Calculated properties

[EAM (force field)] orthorhombic CuMg2 (Fddd, No. 70), uniaxial strain ε = -2% along [010] (remark: doubtful: it relaxed to a cell whose proportions differ from the given one's by over 8%): cell volume per atom = 19.5 Å3/atom [experiment: unstrained CuMg2 (Fddd): volume 18.22 Å³/atom (diffraction)]
[DFT (PBEsol)] HfPbNP, free-standing 2D crystal, +1.5% in-plane biaxial strain: density of states within about 0.2 eV of the Fermi energy = 0.272 states/eV per atom
[PET-MAD-S 1.6 (machine-learned potential)] AlSb (F-43m), +1.5% biaxial strain in the (110) plane: strain energy E_s = 4.189 meV/atom, avg. in-plane stress (+ = tension) = 1.498 GPa
[PET-OMAD-S (machine-learned potential)] orthorhombic CuAgAs2S2 (Pmn21, No. 31), uniaxial strain ε = -1.5% along [100]: cell volume per atom = 20.6 Å3/atom
[SevenNet-l3i5 (machine-learned potential)] tetragonal ordered MgZr0.5Ti0.5O3 (P4/mmm, No. 123): c44 = 45.14 GPa, ν (Hill average) = 0.323, isotropic aggregate V_P = 8.373 km s⁻¹, isotropic aggregate V_S = 4.280 km s⁻¹, Debye temperature from elastic constants = 611.8 K
[DFT (PBE)] hexagonal AlCuPd2 (P-6m2, No. 187), at a pressure of 4 GPa: density of states within about 0.2 eV of the Fermi energy = 0.511 states/eV per atom
[DFT (PBE)] MgCdZn2O4 (Amm2), +1.2% biaxial strain in the (001) plane: longest O–neighbour distance in the first coordination sphere = 2.261 Å, perpendicular strain ε_⊥ along the (001) normal = -1.165 %
[PBEsol+D3(BJ)] In3BP4 (P-43m): E_f = -0.03 eV atom⁻¹
[DFT (PBEsol)] CuMnV2Se7 (C2), on the lattice of CuMnV2S7: density of states within about 0.4 eV of the Fermi energy = 0.622 states/eV per atom, spin polarization P close to the Fermi level = 6.52 %, largest on-site spin moment = 2.839 Bohr magnetons
[DFT (PBE)] SnGe (I-4m2): E_f = 0.16 eV atom⁻¹
[PBE+D3(BJ)] cuprous bromide-IV, under biaxial strain of +1.5% in the (001) plane (remark: doubtful: the cell may not be fully relaxed; without LO-TO splitting): highest optical phonon frequency at Γ = 167 cm-1 [experiment: unstrained CuBr (F-43m): highest zone-centre phonon 138 cm⁻¹ (single crystal, 80 K, Raman)]
[r2SCAN meta-GGA] TiTaRu2Si4 (P2/m), on the lattice of TiTaNi2Si4: density of states within about 0.2 eV of the Fermi energy = 0.587 states/eV per atom
[DFT (PBEsol)] cubic Ru3Pd (Pm-3m, No. 221): cell volume per atom = 13.6 Å3/atom
[HSE03] YSc2In3N6 (C2/m), +0.5% biaxial strain in the (010) plane: theoretical minimum direct band gap = 3.013 eV
[DFT-LDA] orthorhombic cesium lead tribromide (Amm2, No. 38), uniaxial strain ε = +1.2% along [010]: cell volume per atom = 37.2 Å3/atom [experiment: unstrained CsPbBr3 (Pnma): volume 39.66 Å³/atom (293 K, diffraction)]
[GFN1-xTB (tight binding)] orthorhombic AlGa2P3 (Cmc21, No. 36), Cmc21 configuration, 33% heteroatomic pairs: cell volume per atom = 22.1 Å3/atom
[DFT-LDA] monoclinic ordered Sn0.1Si0.4Ge0.5 (Cm, No. 8) (remark: doubtful: it includes the strain energy of another functional's geometry): E_f = 0.04 eV atom⁻¹
[PET-OMAD-S (machine-learned potential)] HfTi4N5 (R-3m), -2% biaxial strain in the (0001) plane: cell volume per atom = 9.5 Å3/atom
[rigid-ion Morse (force field)] monoclinic Sn3Mg2O8 (C2/m, No. 12): cell volume per atom = 12.5 Å3/atom
[r2SCAN meta-GGA] tetragonal ordered Ba0.5Sr0.5PbO3 (P4/mmm, No. 123): cell volume per atom = 15.5 Å3/atom
[SevenNet-l3i5 (machine-learned potential)] SnCd3S4 (Cmmm): B_0 = 66 GPa
[SevenNet-0 (machine-learned potential)] HfZrGe2O8 (I-4), -0.75% biaxial strain in the (001) plane: strain energy E_s = 1.546 meV/atom, avg. in-plane stress (+ = tension) = -3.128 GPa
[DFT (PBEsol)] tetragonal ordered AlAs0.5Sb0.5 (P-4m2, No. 115): lowest optical-branch frequency at the BZ center (negative for an imaginary mode) = 74.15 cm-1
[RPBE] beta-strontium disilicide, under biaxial strain of +3% in the (110) plane: theoretical energy gap = 0.00 eV [experiment: unstrained SrSi2 (SrSi2 type, P4332): band gap 0.04 eV (thermal gap from carrier density at 180-300 K, Hall carrier density)]